formula & space group & case & functional & remark & result & expt. \\
\hline
TiO$_2$:P,N (rutile, 2 P_Ti + 2 N_O in 8 f.u.) & - & lowest-energy config. found, stress = 0, SG C2, ideal rutile axes, a ≤ b & DFT-PBEsol & not checked against measurements; the rutile cell is partly reconstructed & a-axis lattice constant 4.701 Å; b-axis length 4.701 Å; cell parameter along the c axis 2.989 Å; cell volume per formula unit 32.68 Å3; greatest deviation of any interaxial angle from 90° 6.8 degrees & - \\
perovskite SrTiO$_3$:Ba (4 Ba_Sr per 8 f.u.) & - & one quasi-random cell, (001) film clamped to the lattice of SrMoO3, space group Cc, pseudocubic axes a ≤ b & r²SCAN+rVV10 & not checked against measurements; for one orientation of the dopants & a-axis lattice constant 3.961 Å; b-axis length 3.961 Å; cell parameter along the c axis 3.937 Å; cell volume per formula unit 61.77 Å3; mean bridging-anion bond angle between neighbouring octahedra 173.9 degrees; greatest deviation of any interaxial angle from 90° 0.1 degrees & - \\
GaN:Sc (50 cat%), layered hexagonal structure with the layers fixed flat & - & Ga$_{24}$Sc$_{24}$N$_{48}$ SQS supercell, one configuration, coherent with wurtzite (0001) at 0% biaxial strain & r²SCAN+rVV10 & not checked against measurements & a-axis lattice constant 3.383 Å; unit-cell edge c 4.701 Å & - \\
rutile-type TiO$_2$ with 2 substitutional Al on the Ti sublattice and 1 vacancy on the O sublattice per 16-formula-unit cell & - & lowest arrangement found, (101) film clamped to the lattice of IrO2, space group Cm, the ideal rutile cell's axes & DFT (LDA) & not checked against measurements; the rutile cell can't hold a distortion that may lower it; functionals give different space groups; for one orientation of the dopants & a-axis lattice constant 4.590 Å; b-axis length 4.440 Å; cell parameter along the c axis 2.920 Å; cell volume per formula unit 29.75 Å3; greatest deviation of any interaxial angle from 90° 1.0 degrees & - \\
Pca2₁ Hf$_{0.5}$Zr$_{0.5}$O$_2$ with 6.25% Al on cation sites, compensated by vacancies on 1.56% of O sites & - & (001) film, -2% biaxial strain, one Hf$_{15}$Zr$_{15}$Al$_2$O$_{63}$ SQS & r²SCAN+rVV10 & not checked against measurements & a-axis lattice constant 5.135 Å; b-axis lattice constant 4.919 Å; unit-cell edge c 5.114 Å & - \\
CaTiO$_3$ in its perovskite form & - & (111) film at +2% biaxial strain, space group Pc, pseudocubic axes a ≤ b ≤ c & r²SCAN+rVV10 & not checked against measurements & a-axis lattice constant 3.833 Å; b-axis length 3.833 Å; cell parameter along the c axis 3.855 Å; cell volume per formula unit 56.60 Å3; mean bridging-anion bond angle between neighbouring octahedra 154.4 degrees; greatest deviation of any interaxial angle from 90° 1.6 degrees & - \\
rhombohedral tin triphosphide & R$\bar{3}$m, no. 166 & - & DFT-r2SCAN & - & lattice parameter a (hexagonal setting) 7.401 Å; c$_{hex}$ 10.770 Å & - \\
w-GaN:Y with Y at 33.3% of cation sites & - & relaxed lattice parameters and positions (zero stress), one Ga$_{32}$Y$_{16}$N$_{48}$ SQS, no configurational averaging & DFT-PBEsol & not checked against measurements & a-axis lattice constant 3.397 Å; unit-cell edge c 5.293 Å & - \\
(Zn, O)-codoped zb-AlN (Zn on 8.33% of cation sites, O on 8.33% of anion sites) & - & relaxed lattice parameters and positions (zero stress), one Al$_{44}$Zn$_4$N$_{44}$O$_4$ SQS, no configurational averaging & DFT-PBEsol & not checked against measurements & a-axis lattice constant 4.388 Å & - \\
Hf$_{0.5}$Zr$_{0.5}$O$_2$ (polar orthorhombic, No. 29) doped with La and P on 6.25% and 6.25% of the cation sites respectively & - & relaxed lattice parameters and positions (zero stress), one Hf$_{14}$Zr$_{14}$La$_2$P$_2$O$_{64}$ SQS, no configurational averaging & DFT-r2SCAN & not checked against measurements; the polar phase is strongly distorted; a more distorted form of the stress-free polar phase is lower & a-axis lattice constant 5.338 Å; b-axis lattice constant 5.091 Å; unit-cell edge c 5.128 Å & - \\
wurtzite AlN:Hf with 6.25% cation-site substitution and 2.08% of cation sites vacant for charge compensation & - & relaxed lattice parameters and positions (zero stress), one Al$_{44}$Hf$_3$N$_{48}$ SQS, no configurational averaging & DFT-PBEsol & not checked against measurements & a-axis lattice constant 3.147 Å; unit-cell edge c 5.002 Å & - \\
wurtzite Zn0.67Mg0.33O with Y on 4.17% of the cation sites and compensating vacancies on 2.08% of the cation sites & - & stress-free, one quasi-random Zn29Mg16Y2O48 cell & DFT (LDA) & not checked against measurements & a-axis lattice constant 3.249 Å; unit-cell edge c 5.042 Å & - \\
La4C2Cl5 & Immm & axes a < b < c & DFT-r2SCAN & without dispersion, so weakly bound layers or chains may lie too far apart & cell parameter a 3.966 Å; cell length b 7.977 Å; unit-cell edge length c 17.443 Å & - \\
w-BeO:Mg with Mg at 16.7% of cation sites & - & relaxed lattice parameters and positions (zero stress), one Be$_{40}$Mg$_8$O$_{48}$ SQS, no configurational averaging & DFT-HSE06 & not checked against measurements & a-axis lattice constant 2.790 Å; unit-cell edge c 4.460 Å & - \\
wurtzite Al$_{0.75}$Sc$_{0.25}$N:Zr with 18.8% cation-site substitution and 6.25% of cation sites vacant for charge compensation & - & relaxed lattice parameters and positions (zero stress), one Al$_{24}$Sc$_{12}$Zr$_9$N$_{48}$ SQS, no configurational averaging & DFT-r2SCAN & not checked against measurements & a-axis lattice constant 3.425 Å; unit-cell edge c 4.702 Å & - \\
TiO$_2$ (anatase, 12 f.u.) with 2 of the Ti sites occupied by In and 1 of the O sites vacant & - & lowest-energy configuration found, zero stress, space group P1, axes of the ideal anatase cell with a ≤ b & r²SCAN+rVV10 & not checked against measurements & a-axis lattice constant 3.768 Å; b-axis length 3.851 Å; cell parameter along the c axis 9.972 Å; cell volume per formula unit 36.18 Å3; greatest deviation of any interaxial angle from 90° 0.6 degrees & - \\
polar orthorhombic (Pca21) ZrO2 with C on 6.25% of the cation sites & - & stress-free, one quasi-random Zr30C2O64 cell & DFT-HSE06 & not checked against measurements & a-axis lattice constant 5.266 Å; b-axis lattice constant 5.071 Å; unit-cell edge c 5.081 Å & - \\
layered hexagonal (held flat) GaN with Lu on 50% of the cation sites & - & stress-free, one quasi-random Ga24Lu24N48 cell & r²SCAN+rVV10 & not checked against measurements & a-axis lattice constant 3.611 Å; unit-cell edge c 4.692 Å & - \\
YNi2Si2 & I4/mmm & - & DFT-PBEsol & - & cell parameter a 3.9218 Å; unit-cell edge length c 9.4598 Å & a = 3.955, c = 9.568 Å (powder, X-ray diffraction) \\
polar orthorhombic (Pca21) ZrO2 with Mg on 6.25% of the cation sites and compensating vacancies on 3.12% of the O sites & - & stress-free, one quasi-random Zr30Mg2O62 cell & r²SCAN+rVV10 & not checked against measurements & a-axis lattice constant 5.239 Å; b-axis lattice constant 5.067 Å; unit-cell edge c 5.096 Å & - \\
8-formula-unit anatase TiO$_2$ cell containing 2 Sb_Ti and 2 N_O & - & stress-free orthorhombic cell (Pmm2), most stable ordering examined, axes of the anatase prototype with a ≤ b & DFT (LDA) & not checked against measurements & a-axis lattice constant 3.746 Å; b-axis length 3.787 Å; cell parameter along the c axis 9.875 Å; cell volume per formula unit 35.02 Å3 & - \\
wurtzite AlN with Sc on 25% of the cation sites, with the dopants confined to every second basal plane & - & stress-free, Al36Sc12N48 cell & DFT-PBEsol & - & a-axis lattice constant 3.219 Å; unit-cell edge c 5.038 Å & - \\
tetragonal CoNb$_4$P & P4/mcc, no. 124 & - & DFT-r2SCAN & - & cell parameter a 6.120 Å; unit-cell edge length c 5.002 Å & a = 6.118, c = 4.996 Å (Nb4CoSi type, X-ray diffraction) \\
rocksalt-structured GaN with 12.5% of its cation sites taken by Zn and 4.17% by Mo & - & relaxed lattice parameters and positions (zero stress), one Ga$_{40}$Zn$_6$Mo$_2$N$_{48}$ SQS, no configurational averaging & DFT-r2SCAN & not checked against measurements & a-axis lattice constant 4.251 Å & - \\